monoclinic As$_{2}$SSe$_{3}$ (space group Cm, No. 8), keeping the Sb$_{2}$Se$_{3}$S lattice / RS-DDH / calculated smallest direct gap 0.988 eV
SrHfTeO6 (space group P312) / N12 / lowest optical phonon at the zone centre (negative if imaginary) 94.62 cm⁻¹ / mean electronic relative permittivity 3.439 / long-wavelength refractive index (mean over directions) 1.855 / birefringence (extraordinary less ordinary index) -0.238
rhombohedral O$_{6}$SiSnZn$_{2}$ (space group R3, No. 146), keeping the Zn$_{2}$SnGeO$_{6}$ lattice / DFT-LDA (remark: doubtful) / hole mass (harmonic mean over directions) 2.549 m_e
CoPt2Zn (space group P4mm), on the lattice of CoNi2Zn / PBEsol+DMFT / largest lasting moment of a d shell in the paramagnet 0.551 μB / largest instantaneous moment of a d shell 1.438 μB / mass enhancement of the quasiparticles 1.533
tetragonal Ca$_{2}$LiO$_{6}$Ru (space group I4/m, No. 87), uniaxial [110] strain of +1.6% / hybrid DFT (HSE06) (remark: doubtful: the cells may differ in a second way, such as a distortion that only some of them made, so their differences needn't come from the stated change) / calculated band gap 0.6 eV
orthorhombic IrNbTa (space group Fmmm, No. 69) / DFT (PBEsol) / lowest optical phonon at the zone centre (negative if imaginary) 96.77 cm⁻¹
MnTiSb2 (space group P-3m1), on the lattice of MnHfSb2 / HSE12 / density of states within about 0.2 eV of the Fermi level 0.254 states/eV per atom / spin polarisation near the Fermi level 79.66 % / largest spin moment on one atom 4.580 μB
Pt7Cu (space group Fm-3m), at 5 GPa / DFT-LDA / density of states within about 0.2 eV of the Fermi level 1.174 states/eV per atom
cubic BaPdZn$_{3}$ (space group Pm-3m, No. 221) / DFT (r2SCAN) / lattice constant a 4.891 Å / density 6.243 g/cm³ / mean distance to the nearest neighbour 2.648 Å / shortest distance from Zn to its first shell of neighbours 2.446 Å / longest distance from Zn to its first shell of neighbours 2.446 Å
α-GeSe (space group Pnma, No. 62) / r2SCAN+rVV10 / calculated smallest direct gap 1.016 eV [experiment: smallest direct gap = 1.21 eV (orthorhombic layered, 300 K, photoreflectance)]
orthorhombic Ge$_{4}$PoSTe$_{2}$ (space group Fmm2, No. 42), biaxially strained by +2.4% in the (001) plane / DFT (r2SCAN) / volume 28 Å³/atom
tetragonal Fe$_{2}$MnNi$_{4}$Pt (space group P4/mmm, No. 123) / PBEsol+SOC / density of states within about 0.2 eV of the Fermi level 1.004 states/eV per atom / largest spin moment on one atom 2.866 μB / largest orbital moment on one atom, in size 0.074 μB
rhombohedral IrNiSnZr (space group R3m, No. 160) / PBEsol+DMFT / largest lasting moment of a d shell in the paramagnet 0.179 μB / largest instantaneous moment of a d shell 0.974 μB / mass enhancement of the quasiparticles 1.314
monoclinic Se$_{12}$Ti$_{3}$Zr (space group Cm, No. 8), uniaxial [100] strain of +1% / HSE06+D3 / lattice constant a 10.71 Å / lattice constant b 7.170 Å / lattice constant c 10.24 Å / density 5.466 g/cm³ / mean distance to the nearest neighbour 2.455 Å / shortest distance from Zr to its first shell of neighbours 2.673 Å
orthorhombic Rh$_{2}$Ta (space group Cmmm, No. 65), biaxially strained by +1.5% in the (100) plane / DFT (r2SCAN) / density of states within about 0.2 eV of the Fermi level 0.484 states/eV per atom / mean in-plane stress, positive in tension 5.145 GPa
trigonal CN$_{2}$Nb$_{2}$Ta (space group P3m1, No. 156) / PET-OMat-S (machine-learned potential) / elastic constant C44 167.6 GPa / Poisson's ratio (Hill average) 0.242 / longitudinal speed of sound in a polycrystal 7.472 km/s / transverse speed of sound in a polycrystal 4.360 km/s / elastic Debye temperature 642.4 K
tetragonal Al$_{3}$CoNi$_{3}$Pt (space group P4mm, No. 99) / MACE-MPA-0 (machine-learned potential) / volume 12 Å³/atom
Ti2WSn (space group Cmcm) / DFT (PBEsol) / density of states within about 0.2 eV of the Fermi level 0.409 states/eV per atom
trigonal AgCrI$_{6}$Rb$_{2}$ (space group P-3m1, No. 164) / mBJ / largest spin moment on one atom 2.800 μB
Cu3AsSe4 (space group I-42m) / DFT (PBEsol) / volume 21 Å³/atom
SnGeS3, sheet, +2% biaxial strain in its plane / SCAN / electron affinity 3.8 eV
C10H12N4O5Te (space group P1) / r2SCAN+D3(BJ) / formation energy -0.4 eV/atom
monoclinic Bi$_{3}$La$_{4}$Te (space group P2/c, No. 13), biaxially strained by +1% in the (100) plane, cell otherwise fixed / DFT (r2SCAN) / density of states within about 0.4 eV of the Fermi level 0.364 states/eV per atom / energy relative to the unstrained cell 2.626 meV/atom / mean in-plane stress, positive in tension 1.130 GPa
cubic CoNi$_{5}$S$_{8}$ (space group F-43m, No. 216) / mBEEF (remark: doubtful: it includes the strain energy of another functional's geometry) / formation energy -0.3 eV/atom
tetragonal GaNi$_{2}$Ti (space group P4/mmm, No. 123) / hybrid DFT (HSE06) (remark: without LO-TO splitting) / highest zone-center phonon 295 cm-1
hexagonal CoHf$_{6}$S$_{2}$ (space group P-62m, No. 189) / DFT (PBEsol) / volume 17 Å³/atom
hexagonal Ni$_{5}$Ta (space group P-62m, No. 189) / MS-B86bl / density of states within about 0.2 eV of the Fermi level 0.794 states/eV per atom
orthorhombic Co$_{2}$Cr$_{2}$Nb$_{3}$V (space group Cmmm, No. 65) / HSE12s / calculated band gap 0.0 eV
tetragonal Ba$_{4}$Hf$_{3}$Se$_{10}$ (space group I4/mmm, No. 139) / DFT (r2SCAN) / calculated smallest direct gap 1.002 eV
orthorhombic Mo$_{3}$Ta$_{3}$W$_{2}$ (space group Pmmm, No. 47), biaxially strained by -1% in the (001) plane / EAM (force field) / volume 16 Å³/atom
monoclinic As$_{8}$Ge$_{3}$SiZn$_{4}$ (space group C2, No. 5) / DFT (r2SCAN) / lattice constant a 7.986 Å / lattice constant b 11.22 Å / lattice constant c 8.010 Å / density 5.123 g/cm³ / mean distance to the nearest neighbour 2.395 Å / β of the conventional cell 90.04 °
BaAg2SiSe4 (space group I-42m) / M06-SX / calculated band gap 1.4 eV [experiment: band gap = 1.83 eV (tetragonal)]